First-principles data

PBEsol gives KSrPdAg [Amm2] a volume of 29.1 A^3/atom.
HISS predicts that MnRu2Bi [Fm-3m] (on the lattice of MnRu2Sb) (remark: without LO-TO splitting) has a highest optical phonon frequency at Γ of 255 cm-1.
r²SCAN predicts that 4H-Ag [P63/mmc] (-1.2% uniaxial strain along [11-20]) has an average lateral strain of 0.399 %.
HISS gives PbGe4SeTe4 [I4/mmm] a calculated min. direct gap of 0.774 eV and a harmonic average of the effective mass of holes over crystal directions of 0.062 m_0.
PBEsol predicts that SrCaSe6 [P-4] (on the lattice of SrCaS6) (remark: doubtful) has a mean clamped-ion dielectric constant of 15.39 and a static refractive index n(0) averaged over directions of 3.923.
HSE06 predicts that Ag₂Al [Cmmm] has a formation enthalpy of -0.05 eV/atom.
PBEsol gives TiTaV₂Ge₂ [P4mm] a volume of 14.8 A^3/atom.
r²SCAN gives TiHfNiAu [P4mm] (on the lattice of TiTaNiAu) a D(E) averaged from about 0.2 eV below to about 0.2 eV above E_F of 0.586 states/eV per atom, an average band velocity magnitude at E_F of 3.629 10⁵ m/s, a direction-averaged Drude plasma frequency of 4.135 eV, a free-carrier plasma energy in the ab plane of 4.376 eV, a c-axis unscreened plasma energy of 3.604 eV and a direction-averaged ρλ of 12.51 10⁻¹⁶ Ω m².
HSE06 predicts that Ba₄Se₃SI₄ [C2] has a volume of 39.5 A^3/atom.
HSE06 gives MgRh₂ZnGa₂ [P3̄m1] a softest optical mode frequency at q = 0 (negative if unstable) of 77.59 cm-1.
PBEsol gives beta-YAl₃ a volume of 19.0 A^3/atom.
r²SCAN gives Sr2BaGa [P4mm] a softest optical mode frequency at q = 0 (negative if unstable) of 45.86 cm-1.
PET-MAD-S 1.6 (machine-learned potential) predicts that HfNb₂N [P4/nmm] (+1% biaxial strain in the (001) plane) (remark: without LO-TO splitting) has a highest optical phonon frequency at Γ of 559 cm-1.
MACE-MPA-0 (machine-learned potential) gives Na₂GeBr₄ [Cmmm] a shear modulus (VRH average) of 7.81 GPa, a polycrystalline Young's modulus (Hill) of 19.87 GPa, a ν (Hill average) of 0.272, a longitudinal sound speed in the polycrystalline material of 2.752 km s⁻¹, a transverse wave speed c_T in a polycrystalline solid of 1.539 km s⁻¹ and a Debye temperature (elastic) of 161.5 K.
HSE12s predicts that SrCuSi [P4/nmm] has a volume of 22.1 A^3/atom.
SOGGA gives Ta₂AuAl [I4/mmm] a volume of 16.4 A^3/atom.
BEEF-vdW gives Cu3Au-type Pt₃In a formation enthalpy of -0.36 eV/atom.
In experiments on unstrained Ni3Sn (P63/mmc), the band gap is 0 eV (metallic, no gap). HSE06 predicts that L12 Ni3Sn [Pm-3m] (+1.6% uniaxial strain along [001]) has a calculated VBM–CBM gap of 0.00 eV.
LDA gives Ta₄W [R3̄m] a volume of 16.8 A^3/atom.
LDA predicts that CdIn₂GeO₆ [R3̄] has a calculated VBM–CBM gap of 1.05 eV.
SOGGA11 gives In5PAs4 [I-4m2] (+1.2% biaxial strain in the (001) plane) a softest optical mode frequency at q = 0 (negative if unstable) of 19.10 cm-1.
r²SCAN gives LaAg₃Au [Imm2] (remark: doubtful: the cell and its end members may not have kept one structure) an energy relative to the composition-weighted average of LaAu₄ and LaAg₄ in their I4/mmm forms of -27.22 meV per atom.
r²SCAN predicts that SrInAlTe4 [P4/nbm] (remark: without LO-TO splitting) has a highest optical phonon frequency at Γ of 324 cm-1.
PET-OMat-S (machine-learned potential) predicts that MnNi₃S₄ [P4̄3m] (-2.25% biaxial strain in the (110) plane) has a softest optical mode frequency at q = 0 (negative if unstable) of 108.2 cm-1.
Measurements on HgCN2 (P21/c) find a volume of 15.25 Å³/atom (diffraction). rVV10 predicts that HgCN₂ [P2₁/c] has a volume of 15.7 A^3/atom.
r²SCAN predicts that CsK₂Bi [Immm] has a formation enthalpy of -0.53 eV/atom.
rVV10 predicts that MgSc₂Se₄ [R3̄m] has a volume of 28.0 A^3/atom.
LDA gives Ir₂Si₃ [P3̄m1] a D(E) averaged from about 0.2 eV below to about 0.2 eV above E_F of 0.230 states/eV per atom, a shear modulus (VRH average) of 67.18 GPa, a polycrystalline Young's modulus (Hill) of 183.6 GPa, an elastic stiffness constant C11 of 312.2 GPa, an elastic stiffness constant C12 of 198.8 GPa and an elastic stiffness constant C13 of 176.5 GPa.
r²SCAN gives CrNi₃S₄ [P4̄3m] a volume of 17.3 A^3/atom.
optB88-vdW gives HfPd₅ [Cmmm] (remark: doubtful: it includes the strain energy of another functional's geometry) a formation enthalpy of -0.64 eV/atom.
PBEsol gives CuIn2AsTe2 [I-4m2] (remark: without LO-TO splitting) a highest optical phonon frequency at Γ of 207 cm-1.
PBEsol gives Y₄N₂BrCl₅ [Cm] an incompressibility of 26 GPa.